First-principles data

rSCAN predicts that stibioclaudetite (SbAsO3) (remark: doubtful: it includes the strain energy of another functional's geometry) has an energy of mixing from As2O3 and Sb2O3 in the P21/c structure of -19.14 meV/atom.
DFT (PBE) gives Li4Zn3CdP4 [P-43m] (remark: doubtful) a mean electronic relative permittivity of 10.29 and a long-wavelength refractive index (mean over directions) of 3.207.
PET-OMAD-S+D3(BJ) (machine-learned potential) gives cubic SrSi2 a volume of 21.9 Å³ per atom. When SrSi2 (P4332) is measured, the volume is 23.26 Å³/atom (diffraction).
r2SCAN meta-GGA predicts that the (11-20) In2GaAs3 surface [P3m1] (6.3 Å thin film) has a calculated band gap of 0.60 eV.
DFT (PBEsol) gives SrLa2P2Cl2 [Cc] a lattice constant a of 9.107 Å, a lattice constant b of 12.62 Å and a lattice constant c of 7.448 Å.
DFT (PBE) predicts that a slab model of the (10-10) surface of Hf (about 11 Å thick, with tungsten in place of the outermost hafnium) has a work function of 4.64 eV.
DFT (PBE) gives a neutral Al interstitial in NiAl4 [R-3m] (35-atom cell) a density of states within about 0.4 eV of the Fermi level of 0.399 states/eV per atom.
DFT (PBE) predicts that a (110) film of InAs (about 11 Å thick, with Sb for the outermost As) has an ionization potential of 4.43 eV.